Simulation summary

## BaIn₂Ga₂ (I4/mmm)
PBEsol+SOC results
density of states within about 0.2 eV of the Fermi energy: 0.259 states/eV per atom

## GdNi₂B₂C (I4/mmm)
LDA results
density of states within about 0.2 eV of the Fermi energy: 0.470 states/eV per atom
spin polarization near EF: -13.40 %
highest spin moment of any atom: 6.782 Bohr magnetons

## rutile MoO2 (P42/mnm)
PBEsol+SOC results
density of states within about 0.2 eV of the Fermi energy: 0.457 states/eV per atom
highest spin moment of any atom: 1.712 Bohr magnetons
maximum on-site orbital magnetic moment (absolute value): 0.067 Bohr magnetons

## Y₃Au₂Ag (P4/mmm)
PBEsol results
density of states within about 0.2 eV of the Fermi energy: 0.610 states/eV per atom
directionally averaged bare plasma frequency: 5.021 eV
ħω_p,ab: 5.127 eV
ωp ∥ c: 4.803 eV
direction-averaged ρλ: 12.45 10⁻¹⁶ Ω m²
basal-plane ρλ: 11.98 10⁻¹⁶ Ω m²

## CaZn5As4 (P-3m1)
r2SCAN results
density of states within about 0.2 eV of the Fermi energy: 0.113 states/eV per atom

## Sr₂AgAl (P4/mmm)
LDA results
remark: doubtful
density of states within about 0.2 eV of the Fermi energy: 0.675 states/eV per atom

## TiMoCN (Pmm2)
TM results
density of states within about 0.2 eV of the Fermi energy: 0.678 states/eV per atom
Fermi-surface average of vF: 2.440 10⁵ m/s

## CoPt3 (Pm-3m)
r2SCAN+SOC results
remark: doubtful: the run may have ended in a false, metastable or unconverged electronic or spin state
density of states within about 0.2 eV of the Fermi energy: 1.361 states/eV per atom
highest spin moment of any atom: 2.235 Bohr magnetons
maximum on-site orbital magnetic moment (absolute value): 0.082 Bohr magnetons
expt.: ordered moment = 1.64 μB (for Co, polarized neutron diffraction)

## ZrAu2Ga (Fm-3m)
WC results
density of states within about 0.2 eV of the Fermi energy: 0.377 states/eV per atom

## WCoPt (Imm2)
PBEsol results
density of states within about 0.2 eV of the Fermi energy: 0.782 states/eV per atom
Fermi-surface average of vF: 3.983 10⁵ m/s

## ordered MnS₀.₂₅Te₀.₇₅ (R3m)
PBEsol results
remark: not the ground state
density of states within about 0.2 eV of the Fermi energy: 0.650 states/eV per atom
spin polarization near EF: -41.83 %
highest spin moment of any atom: 4.307 Bohr magnetons

## WB (Cmcm), on the lattice of CrB
PBEsol results
density of states within about 0.2 eV of the Fermi energy: 0.294 states/eV per atom
Fermi-surface average of vF: 8.559 10⁵ m/s

## GePdNi2Si2 (P4mm), on the lattice of PtPdNi2Si2
rMS-RPBEl results
density of states within about 0.2 eV of the Fermi energy: 0.423 states/eV per atom

## TiMoN (P31m)
PBEsol results
density of states within about 0.2 eV of the Fermi energy: 0.470 states/eV per atom
G_VRH: 153.8 GPa
isotropic Young's modulus in the Voigt–Reuss–Hill (VRH) scheme: 389.1 GPa
C11: 489.8 GPa
C12: 148.6 GPa
C13: 186.9 GPa

## PbGe (C2/m), at 2 GPa
HSE06 results
density of states within about 0.2 eV of the Fermi energy: 0.081 states/eV per atom

## TiCuZnCd (Pmmm), on the lattice of TiCuZnAl
HSE06 results
remark: doubtful: it relaxed to a cell whose proportions differ from the given one's by over 8%
density of states within about 0.2 eV of the Fermi energy: 0.669 states/eV per atom
Fermi-surface average of vF: 3.320 10⁵ m/s

## NbW₂C₂N (Amm2)
HISS results
density of states within about 0.2 eV of the Fermi energy: 0.049 states/eV per atom

## SrIrZn2 (R3m), -1.5% biaxial strain in the (0001) plane
PBEsol results
density of states within about 0.2 eV of the Fermi energy: 0.458 states/eV per atom
Fermi-surface average of vF: 4.162 10⁵ m/s
strain-induced change in total energy: 7.045 meV per atom
average in-plane stress (tensile positive): -3.484 GPa

## TiPt₂Se₄Te₂ (P3̄m1), +2% uniaxial strain along [11-20]
v2-sregTM results
density of states within about 0.2 eV of the Fermi energy: 0.348 states/eV per atom
spin polarization near EF: 55.13 %
highest spin moment of any atom: 0.254 Bohr magnetons

## Ag3Ga (Pm-3m), +1.6% biaxial strain in the (111) plane
HSE06 results
density of states within about 0.2 eV of the Fermi energy: 0.286 states/eV per atom
Fermi-surface average of vF: 12.60 10⁵ m/s
strain-induced change in total energy: 4.073 meV per atom
average in-plane stress (tensile positive): 2.300 GPa

## MgRuIrSn (F4̄3m)
LDA results
density of states within about 0.2 eV of the Fermi energy: 0.368 states/eV per atom
Fermi-surface average of vF: 6.927 10⁵ m/s

## ZrAg₂ (I4/mmm)
LDA (VWN) results
density of states within about 0.2 eV of the Fermi energy: 0.572 states/eV per atom
Fermi-surface average of vF: 2.493 10⁵ m/s

## MgLi₂SbS₄ (I4̄2m)
r2SCAN results
density of states within about 0.2 eV of the Fermi energy: 0.412 states/eV per atom

## TiMoRu₃Co₃ (P4mm)
rVV10 results
density of states within about 0.2 eV of the Fermi energy: 1.232 states/eV per atom

## AgAl2B6 (P6/mmm)
PBEsol results
density of states within about 0.2 eV of the Fermi energy: 0.193 states/eV per atom

## Pb7Sn3 (C2/m)
LDA results
density of states within about 0.2 eV of the Fermi energy: 0.487 states/eV per atom

## ZrSSe (R3̄m), on the lattice of PtSSe
optB88-vdW results
density of states within about 0.2 eV of the Fermi energy: 0.109 states/eV per atom

## YAuGa (P6₃mc), on the lattice of YAuSi
PBEsol results
density of states within about 0.2 eV of the Fermi energy: 0.713 states/eV per atom

## TiAu₂Ga (P6₃/mmc)
HSE06 results
density of states within about 0.2 eV of the Fermi energy: 0.475 states/eV per atom

## BaAlZn₂ (Fm3̄m)
MN15-L results
remark: doubtful
density of states within about 0.2 eV of the Fermi energy: 0.355 states/eV per atom

## La₃CoSn (Pm3̄m)
HSE06 results
density of states within about 0.2 eV of the Fermi energy: 0.588 states/eV per atom
G_VRH: 28.09 GPa
isotropic Young's modulus in the Voigt–Reuss–Hill (VRH) scheme: 71.54 GPa
C11: 78.33 GPa
C12: 39.75 GPa
C44: 36.14 GPa

## ordered PtTa₀.₇₅Nb₀.₂₅ (I4/mmm), on the lattice of Pt4NbV3
HSE06 results
density of states within about 0.2 eV of the Fermi energy: 0.329 states/eV per atom